1. PtNiSi2 [Pmc21]: GGA-PBE average volume per atom 14 A^3/atom
2. Cr2 O9 Sr3 W1 [P6$_{3}$/mmc]: PBE+U net magnetic moment μ 0.0 Bohr magnetons per atom
3. TaW2Co2 [I4/mmm]: MACE-MPA-0 (machine-learned potential) B$_{0}$ 253 GPa
4. cubic Laves phase LuAl$_{2}$ [Fd$\bar{3}$m]: r²SCAN B$_{0}$ 92 GPa
5. In1 Ni2 O6 Sb1 [R3], -3% equibiaxial strain in (0001): PBE+U maximum local spin moment 1.767 Bohr magnetons; vs experiment: unstrained In1 Ni2 O6 Sb1 (trigonal corundum-related Ni3TeO6 type, R3): ordered moment 1.89 μB (for Ni, 1.7 K, neutron powder diffraction)
6. 10H-silicon carbide [P3m1], +3.6% strain applied along the [1$\bar{1}$00] axis: r²SCAN m$_{e}$* 0.47 m0; vs experiment: unstrained SiC (alpha, wurtzite, P63mc): electron mass 0.6 m_e (300 K)
7. Al1 La2 Lu1 O6 [R3]: MACE-MPA-0 (machine-learned potential) B$_{0}$ 132 GPa
8. S3 Sn2 Te1 [R$\bar{3}$m], +1% strain applied along the [11$\bar{2}$0] axis: PET-OMAD-S (machine-learned potential) average volume per atom 25 A^3/atom
9. Cr1 Ni1 Sb1 [P$\bar{6}$2m], +0.5% equibiaxial strain in (0001): GGA-PBEsol DOS within ~0.2 eV of E$_{F}$ 0.431 states/eV per atom, spin polarisation of the electronic states near the Fermi level 7.88 %, maximum local spin moment 3.085 Bohr magnetons, strain energy 0.197 meV atom⁻¹, average in-plane normal stress (+ tensile, − compressive) 0.622 GPa
10. Al1 Ga1 In2 O6 [Cm], -2% equibiaxial strain in (001): MACE-MPA-0+D3(BJ) (machine-learned potential) strain energy 6.057 meV atom⁻¹, average in-plane normal stress (+ tensile, − compressive) -4.220 GPa
11. Ba2 C1 [R$\bar{3}$m]: LDA ⟨v$_{F}$⟩ 1.560 10⁵ m/s
12. Al5 As3 Ga1 Sb3 [Pm], +1.5% strain along [001], no Poisson relaxation: HSE06@PBE calculated minimum direct band gap 1.132 eV
13. orthorhombic Ba2Cu3O7Pr: GGA-PBEsol a-axis length 3.829 Å, b lattice parameter 3.915 Å, unit-cell edge length c 11.49 Å, crystallographic density D$_{x}$ 6.923 g/cm3, mean nearest-neighbour (NN) spacing 2.090 Å; vs experiment: a = 3.906, b = 3.906, c = 11.803 Å (diffraction, on the paper's own axes), density 6.71 g/cm³
14. FeAgGa2 [Amm2]: GGA-PBE enthalpy of formation 0.1 eV/atom
15. Ta$_{3}$AlC$_{2}$ MAX phase: GGA-PBE crystallographic density D$_{x}$ 12.28 g/cm3, mean nearest-neighbour (NN) spacing 2.310 Å, a-axis length 3.101 Å, unit-cell edge length c 19.28 Å, average first-shell bond length around the Ta site 2.208 Å; vs experiment: density 12.2 g/cm³ (theoretical density from lattice parameters), a = 3.09, c = 19.135 Å (293 K, diffraction)
16. B2 CoAl [Pm-3m]: GGA-PBE DOS within ~0.2 eV of E$_{F}$ 0.447 states/eV per atom, ⟨v$_{F}$⟩ 3.042 10⁵ m/s, Hill shear modulus 109.1 GPa, isotropic Young's modulus in the Voigt–Reuss–Hill (VRH) scheme 272.5 GPa, C11 279.2 GPa, C12 132.1 GPa; vs experiment: Young's modulus 300 GPa